How well do first-principles methods describe Cu2CdSnTe4 (I-42m)?

Density
- calculated, r²SCAN: 5.96 g/cm³
- calculated, HSE06+D3: 6.25 g/cm³
- calculated, HSE: 5.92 g/cm³
- calculated, r2SCAN+rVV10: 6.07 g/cm³
- calculated, GGA-PBE: 5.779 g/cm³
- calculated, GGA-PBEsol: 6.111 g/cm³
- experiment: 6.1318 g/cm³ (tetragonal, calculated from lattice parameters, X-ray diffraction)

Lattice constant a
- calculated, GGA-PBEsol: 6.201 Å
- calculated, r²SCAN: 6.255 Å
- calculated, GGA-PBE: 6.321 Å
- experiment: 6.198 Å (powder)

Lattice constant c
- calculated, GGA-PBE: 12.49 Å
- calculated, GGA-PBEsol: 12.25 Å
- calculated, r²SCAN: 12.37 Å
- experiment: 12.256 Å (stannite, 300 K)
- experiment: 12.253 Å (tetragonal)